Lattice constant c, by material and method

CuHf2Sb3 (P-4m2): calculated: DFT (PBE) 8.569 Å; r2SCAN meta-GGA 8.543 Å | lab: 8.595 Å (diffraction)
Sm (R-3m): calculated: DFT (PBE) 27.65 Å | lab: 26.249 Å (rhombohedral, Sm type, hexagonal axes)
C24H20Si (P-421c): calculated: HSE06+D3 6.647 Å | lab: 7.064 Å (293 K, diffraction)
D024 TiPt3 (P63/mmc): calculated: DFT (PBEsol) 8.99 Å; r2SCAN meta-GGA 9.04 Å | lab: 9.019 Å (D0_24); 9.029 Å (D0_24, Ni3Ti type)
PdCdF6 (R-3): calculated: DFT (PBEsol) 14.39 Å; r2SCAN meta-GGA 14.46 Å | lab: 14.39 Å
tysonite LaF3 (P-3c1): calculated: HSE06 hybrid DFT 7.354 Å | lab: 7.35 Å (tysonite); 7.34 Å (DO6); 7.352 Å (tysonite, powder, X-ray diffraction); 7.336 Å (LaF3 type, X-ray diffraction)
KMnBi (P4/nmm): calculated: r2SCAN meta-GGA 8.315 Å; DFT (PBEsol) 8.306 Å | lab: 8.269 Å (powder, 8.5 K, neutron diffraction); 8.314 Å (295 K, neutron powder diffraction)
Ba2TcO4 (I4/mmm): calculated: r2SCAN meta-GGA 13.63 Å | lab: 13.4 Å (X-ray powder diffraction)
α-PbO: calculated: PBE+D3(BJ) 4.991 Å; r2SCAN+D3(BJ) 5.031 Å; rev-vdW-DF2 5.039 Å | lab: 4.994 Å (30 K, diffraction); 5 Å (red, tetragonal, X-ray diffraction); 5.018 Å
USbAs (P4/nmm): calculated: DFT (PBEsol) 8.201 Å | lab: 8.463 Å (diffraction)
Li4SrN2 (I41/amd): calculated: DFT (PBEsol) 26.68 Å | lab: 27.042 Å
HCdOCl (P63mc): calculated: DFT (PBEsol) 10.21 Å; r2SCAN meta-GGA 10.26 Å; DFT (PBE) 10.69 Å | lab: 10.27 Å (CdI2 type)